Simulation summary

crystal, space group, system, theory, result, experiment
Zr8Ga3Ge11BiTe, Amm2, -, r²SCAN, surface energy weighted by Wulff facet area fractions 0.64 J/m²; Wulff area fraction of the main facet family 68 %; flatness of the equilibrium crystal habit 3.91; Wulff shape elongation 1.17; degree of sphericity of the equilibrium crystal habit 0.66; energy of formation for a particle 5 nanometres in size -0.498 eV/atom, -
Ac2FeAlO6, Fm-3m, -, HSE06, maximum local magnetic moment 4.02 μ_B; J_s 0.00 T; energy change from FM to the most stable non-FM ordering -13 meV per magnetic atom, -
cubic Ag1 Cd2 Ni1, "Fm3̄m, no. 225", -, r²SCAN, cell volume per atom 16.7 A^3/atom, -
monoclinic Al18 F2 Mg5 Na2 O32, "C2/m, no. 12", -, r²SCAN, net magnetic moment μ 0.00 μB per atom, -
cubic Ca1 Ge3 Pd1, "Pm3̄n, no. 223", -, r²SCAN, cell volume per atom 19.2 A^3/atom, -
triclinic Hf11 O24 Pd1(1̄11), "P1, no. 1", -, r²SCAN, surface energy γ 1.49 J/m², -
Fr3SbTe3, R3m, -, r2SCAN+D4, formation enthalpy -0.90 eV/atom, -
orthorhombic Ag2 Ge1 Ra1 S4, "I222, no. 23", -, DD-r2SCANH with spin-orbit coupling, DD-r2SCANH minimum direct gap minus fundamental gap 0.17 eV, -
CaIrO3, P21/c, -, r²SCAN, calculated band gap 0.00 eV, "CaIrO3 (post-perovskite, Cmcm): band gap = 0.34 eV (resistivity)"
β-barium orthotitanate, -, oxygen-site vacancy, "the study of a defect (r2SCAN, against HSE06's band edges)", O vacancy formation energy under O-poor conditions with the Fermi level at mid-gap -0.97 eV, -
Pd5RhTe4, P1, -, r²SCAN, ρ 8.93 g/cc; energy above the convex hull of competing phases 44 meV per atom; atomisation energy per atom 3.85 eV/atom; DOS at E_F 0.44 per eV per atom, -
tetragonal As1 Mg3 O16 S3 Y1(112), "P4̄m2, no. 115", -, r²SCAN, surface energy γ 1.17 J/m², -
orthorhombic B7 Be1 La2(011), "Pmc2₁, no. 26", -, r²SCAN, surface energy γ 1.99 J/m², -
orthorhombic B1 Bi12 Ga11 O48, "Cmm2, no. 35", no spin, HSE06, formation enthalpy -1.14 eV/atom, -
monoclinic Ag1 Cs2 F3 H2 I2(010), "C2, no. 5", -, r2SCAN+rVV10, surface energy γ 0.26 J/m², -
tetragonal Co2 K1 Nd2 Si2, "I4/mmm, no. 139", -, r2SCAN+rVV10, formation enthalpy -0.49 eV/atom, -
rhombohedral Al1 Co1 O3, "R3c, no. 161", -, HSE06, calculated band gap 3.89 eV, -
trigonal Ag1 As4 Ca2 Zn3, "P3̄m1, no. 164", -, r²SCAN, net magnetic moment μ 0.00 μB per atom, -
cubic Be3 C1 Cr3, "Fd3̄m, no. 227", -, r²SCAN, net magnetic moment μ 0.00 μB per atom, -
cubic Lu1 Pd2 Sc1, "Fm3̄m, no. 225", "neutral palladium-site vacancy, Pd-rich", r²SCAN, E_f 2.11 eV, -
tetragonal Ag5 Bi4 S9(101), "I4/mmm, no. 139", -, r2SCAN+rVV10, work function φ 5.34 eV, -
monoclinic LuAP (LuAlO₃), "P2₁/m, no. 11", (122) surface plane, r²SCAN, surface energy γ 1.39 J/m², -
Mg16Hf15ReB64, P6/mmm, -, r²SCAN, cell volume per atom 9.8 A^3/atom, -
rhombohedral As6 Ge4 O25 Sn1, "R3̄, no. 148", -, "r2SCAN+rVV10, averaged at 300 K", mean hole effective mass m_h* 4.63 m_0, -
orthorhombic vanadium pentoxide (V₂O₅), "Ama2, no. 40", -, r²SCAN, formation enthalpy -2.47 eV/atom, V2O5 (Pmmn): formation enthalpy = -1551.3 kJ/mol (298 K)
cubic calcium fluoride (CaF₂), "Fm3̄m, no. 225", -, EOM-CCSD, EOM-CCSD average energy of the F-centre absorption band 3.83 eV; EOM-CCSD energy of the lowest component of the F-centre absorption band 3.83 eV; F-center band splitting (EOM-CCSD) 0.00 eV, -
tetragonal Al1 Cu4, "I4/m, no. 87", "face: (1 2 0), element: Al", r²SCAN, surface energy of the most stable (120) termination 1.81 J/m², -
Sn3(SO4)2(SeO4)4, P-1, (001) surface, "HSE06, as a correction to r2SCAN+rVV10", "IP (HSE06) 10.64 eV; E_vac − E_CBM (HSE06, most stable face) 6.24 eV", -
monoclinic C13 Ta15, "C2/m, no. 12", -, r²SCAN, ρ 14.43 g/cc; energy above the convex hull of competing phases 3 meV per atom; atomisation energy per atom 8.51 eV/atom; DOS at E_F 0.26 per eV per atom, -
tetragonal stannous sulfate (SnSO₄), "I4₁/amd, no. 141", -, HSE06, formation enthalpy -1.32 eV/atom, SnSO4 (Pnma): formation enthalpy = -887 kJ/mol (298.15 K)
orthorhombic Au1 Hg1 Ir1 Pt1 Zr2, "Amm2, no. 38", -, r²SCAN, calculated band gap 0.00 eV, -
orthorhombic silver tantalate (AgTaO₃), "Pnma, no. 62", -, r²SCAN, calculated E_g (direct) 2.34 eV, -